| Crystal | Symmetry | System | Theory | Average volume per atom [Å3/atom] | measured |
|---|---|---|---|---|---|
| Fe2Pd | Cmmm | - | HSE06 | 14 | - |
| Ta2O5 | Pmmn | +2% uniaxial strain along [001] | PBEsol | 14 | unstrained Ta2O5 (Pmmm): volume 12.73 Å³/atom (diffraction) |
| AgCdAlS₃ | Cm, no. 8 | - | SevenNet-0 (machine-learned potential) | 23 | - |
| InB3N4 | P-43m | +2% biaxial strain in the (111) plane | GFN1-xTB (tight binding) | 8 | - |